DFT results

EuPd2PAs [No. 99] by SevenNet-l3i5 (machine-learned potential) → K0 105 GPa
titanium [No. 191] by SevenNet-l3i5 (machine-learned potential) → K0 93 GPa [experiment: bulk modulus = 107 GPa (equation of state from high pressure-temperature diffraction)]
VWO5 [No. 31] by CHGNet 0.3.0 (machine-learned potential) → K0 115 GPa
omeiite (OsAs2) by GGA-PBE → K0 163 GPa
Ag3Cu3Al2 [R-3m] by MACE-MPA-0 (machine-learned potential) → K0 109 GPa
praseodymium hexaboride [No. 221] by MACE-MPA-0 (machine-learned potential) → K0 198 GPa
HfVN2 [No. 187] by PET-MAD-S 1.6 (machine-learned potential) → K0 277 GPa
L12 ScIn3 by AM05 → K0 64 GPa